Calculated properties

With DFT-PBEsol, we obtain for Ta2W3V4 (P-3m1) (remark: without LO-TO splitting) a highest zone-center phonon of 266 cm-1.
Calculations on SrAg2Te2 (P-3m1) with HISS+SOC (remark: without LO-TO splitting) yield a highest zone-center phonon of 128 cm-1.
With DFT-PBEsol, we obtain for Li1 Sb1 Sr1 (P4/nmm) (remark: without LO-TO splitting) a highest zone-center phonon of 361 cm-1.
Calculations on Cd3 Te4 Zn1 (Amm2) (uniaxially strained by +3% along [100]) with bond-order (force field) (remark: without LO-TO splitting) yield a highest zone-center phonon of 220 cm-1.
Calculations on Cu1 Rh1 Si2 Y1 (I-4m2) with DFT-PBEsol (remark: without LO-TO splitting) yield a highest zone-center phonon of 427 cm-1.
Calculations on S1 Se1 Si1 (C2/m) (at a pressure of 3 GPa) with r²SCAN+D3(BJ) (remark: without LO-TO splitting) yield a highest zone-center phonon of 589 cm-1.
Calculations on Al1 Ca3 Ga2 Nb1 O14 Si2 (C2) (uniaxially strained by -0.5% along [100]) with DFT-r2SCAN (remark: without LO-TO splitting) yield a highest zone-center phonon of 998 cm-1.
Calculations on ZrIr2Zn (P4/mmm) with MACE-MPA-0 (machine-learned potential) (remark: without LO-TO splitting) yield a highest zone-center phonon of 234 cm-1.
Calculations on Sn2Si3Ge3 (Pm) with SevenNet-0 (machine-learned potential) (remark: without LO-TO splitting) yield a highest zone-center phonon of 341 cm-1.
With DFT-HSE06, we obtain for Al1 In1 La2 (P4/mmm) (remark: without LO-TO splitting) a highest zone-center phonon of 195 cm-1.
Calculations on Ca5Mg (P4/mmm) with DFT-PBEsol (remark: without LO-TO splitting) yield a highest zone-center phonon of 196 cm-1.
Calculations on TaAgCo4 (F-43m) (on the lattice of TaRhCo4) with DFT-PBEsol (remark: without LO-TO splitting) yield a highest zone-center phonon of 407 cm-1.
Calculations on Hg4 S1 Te3 (P3m1) with PET-MAD-S 1.6 (machine-learned potential) (remark: without LO-TO splitting) yield a highest zone-center phonon of 236 cm-1.
Calculations on O1 Pb2 Sn1 Sr1 (P4/mmm) with DFT-HSE06 (remark: without LO-TO splitting) yield a highest zone-center phonon of 329 cm-1.
With MACE-MPA-0 (machine-learned potential), we obtain for C4 Nb3 Ta1 (Pm-3m) (remark: without LO-TO splitting) a highest zone-center phonon of 534 cm-1.
Calculations on Bi2 Cd1 Pb1 (I-42d) with DFT-r2SCAN (remark: without LO-TO splitting) yield a highest zone-center phonon of 129 cm-1.
With DFT-PBEsol, we obtain for Ga3 In1 S6 (R3) (remark: without LO-TO splitting) a highest zone-center phonon of 356 cm-1.
With optB88-vdW, we obtain for VIr3 (Pm-3m) (+3% uniaxial strain along [001]) (remark: without LO-TO splitting) a highest zone-center phonon of 176 cm-1.
With optB88-vdW, we obtain for Cs2 Li1 Sb1 (F-43m) (remark: without LO-TO splitting) a highest zone-center phonon of 152 cm-1.
With DFT-r2SCAN, we obtain for Lu2 O2 Te1 (P-3m1) (+1% biaxial strain parallel to (10-10), zero out-of-plane strain) (remark: without LO-TO splitting) a highest zone-center phonon of 471 cm-1.
Calculations on Br6 Ge2 Pb1 (C2/m) with DFT-PBEsol (remark: doubtful: it relaxed to a cell whose proportions differ from the given one's by over 8%; without LO-TO splitting) yield a highest zone-center phonon of 215 cm-1.
Calculations on O2 Te1 (C2) with DFT-r2SCAN (remark: without LO-TO splitting) yield a highest zone-center phonon of 782 cm-1. When O2 Te1 (alpha-O2 Te1 tetragonal, P41212) is measured, the highest zone-centre phonon is 784 cm⁻¹ (single crystal, polarized Raman).
Calculations on Al5 Bi4 In2 P3 (R3m) (cell parameters taken from In₂Al₅P₃Sb₄) with DFT-PBEsol (remark: without LO-TO splitting) yield a highest zone-center phonon of 429 cm-1.
Calculations on Y3InN (Pm-3m) (+2.25% biaxial strain in the (001) plane) with DFT-HSE06 (remark: without LO-TO splitting) yield a highest zone-center phonon of 424 cm-1.
Calculations on Ac1 Ga1 O4 Sr1 (I4mm) with DFT-r2SCAN (remark: without LO-TO splitting) yield a highest zone-center phonon of 616 cm-1.
Calculations on La1 Na1 Se4 Sr2 (P2/m) (under biaxial strain of -1.5% in the (001) plane) with DFT-r2SCAN (remark: without LO-TO splitting) yield a highest zone-center phonon of 184 cm-1.
Calculations on high-temperature tetragonal NbPO₅ (under biaxial strain of +1.6% in the (100) plane) with SevenNet-0+D3(BJ) (machine-learned potential) (remark: without LO-TO splitting) yield a highest zone-center phonon of 1092 cm-1.
With DFT-PBEsol, we obtain for Ga3 In2 N5 (I-4m2) (remark: without LO-TO splitting) a highest zone-center phonon of 653 cm-1.
With PET-MAD-S 1.6 (machine-learned potential), we obtain for Ag2 Ca1 In1 (Fm-3m) (remark: without LO-TO splitting) a highest zone-center phonon of 198 cm-1.
Calculations on Nb1 S1 Se3 W1 (P3m1) with r²SCAN+D3(BJ) (remark: without LO-TO splitting) yield a highest zone-center phonon of 387 cm-1.
Calculations on As5 B1 Ga4 (I-4m2) (cell parameters taken from Ga₄BP₅) with DFT-PBEsol (remark: without LO-TO splitting) yield a highest zone-center phonon of 625 cm-1.
Calculations on Cd1 Mg1 O5 Zn3 (Imm2) with DFT-r2SCAN (remark: without LO-TO splitting) yield a highest zone-center phonon of 604 cm-1.